Computed values

Formula	Symmetry	Case	Method	Remark	Result	experiment
MgYAu2	Fm-3m	-	LDA	-	average volume per atom 19.4 Å³ per atom	-
K2HfH6	P-62m, no. 189	-	GGA-PBEsol	-	Debye temperature from elastic wave velocities 359.7 K	-
RuPt2AuAl2	P-4m2, no. 115	-	r²SCAN	-	formation energy -0.29 eV per atom	-
La2InCuSi2	P-6m2, no. 187	keeping the La2AgCuSi2 lattice	HSE	-	computed band gap 0.00 eV	-
Zr2Ta3Ir	R-3m, no. 166	-	GGA-PBEsol	-	near-Fermi-level density of states (DOS, window half-width ≈ 0.2 eV) 0.481 states/eV per atom; Hill shear modulus 80.53 GPa; Hill-averaged Young's modulus 211.9 GPa; elastic modulus C11 287.7 GPa; elastic modulus C12 117.5 GPa; elastic modulus C13 153.2 GPa	-
ZrTeS4	C2/m, no. 12	-	HSE06+D3	-	computed lowest direct bandgap 1.542 eV	-
Li2InGaSe4	I-4, no. 82	+1% [001] uniaxial strain	r²SCAN	-	strain energy 0.206 meV per atom; uniaxial stress σ (positive in tension) 0.270 GPa	-
ZnTe	P6422	-	PET-OMAD-S (machine-learned potential)	-	average volume per atom 25.2 Å³ per atom	ZnTe (F-43m): volume = 28.08 Å³/atom (diffraction)
Li2GeSe2Te	Imm2	-1.5% biaxial strain in the (001) plane	HSE	-	computed lowest direct bandgap 2.150 eV	-
C49 ZrSi2	-	biaxially strained by -3% in the (001) plane	r²SCAN	-	lowest zone-centre optic mode frequency (negative when imaginary) 160.3 cm⁻¹	-
In2AlGaB2N6	P1	-	HISS+SOC	-	computed lowest direct bandgap 3.926 eV	-
Ba2LaNbO6	C2/m, no. 12	-	HISS	-	computed band gap 5.40 eV	-
Ag2Ga2S3Te	C2, no. 5	biaxially strained by +1.5% in the (010) plane	WC	-	computed lowest direct bandgap 0.693 eV	-
fluorite-type CoSi2	Fm-3m	-	r²SCAN	-	a 5.313 Å; D_calc 5.098 g/cm^3; mean nearest-neighbour distance 2.301 Å; mean Si–neighbor distance (4 nearest neighbors) 2.301 Å	a = 5.376 Å (fluorite type), density = 4.9 g/cm³ (cubic, 298 K)
GeMoO4	I41md, no. 109	-	BLYP	doubtful: it includes the strain energy of another functional's geometry	formation energy -1.61 eV per atom	-
CaCl4	P-1, no. 2	keeping the SrCl4 lattice	GGA-PBEsol	-	static relative permittivity 11.0	-
Cs2PbSb2	Ibam, no. 72	-	r²SCAN	-	average volume per atom 49.7 Å³ per atom	-
Al4GeSiO10	Amm2, no. 38	-	PBE0+SOC	-	computed lowest direct bandgap 7.157 eV	-
Al2In2NP3	Cm	-	SOGGA	-	average volume per atom 19.6 Å³ per atom	-
SrInGaSnO6	R3, no. 146	-	r²SCAN	-	D_calc 6.420 g/cm^3; mean nearest-neighbour distance 2.056 Å; a 5.435 Å; c-axis length 14.77 Å; average distance from the Ga site to its 6 nearest neighbors 2.029 Å	-
PbWO5	Cm, no. 8	-	HSE	-	computed lowest direct bandgap 2.464 eV	-
NbRuMo4	Cmmm, no. 65	-	GGA-PBEsol	without LO-TO splitting	ω_max(Γ) 259 cm⁻¹	-
InGa2AlAs4	Pmm2, no. 25	biaxially strained by +0.8% in the (100) plane	r²SCAN	-	average volume per atom 24.4 Å³ per atom	-
Ti3S2Se4	P3m1	-0.5% biaxial strain in the (0001) plane	r2SCAN+D3(BJ)	-	lowest zone-centre optic mode frequency (negative when imaginary) 26.49 cm⁻¹	-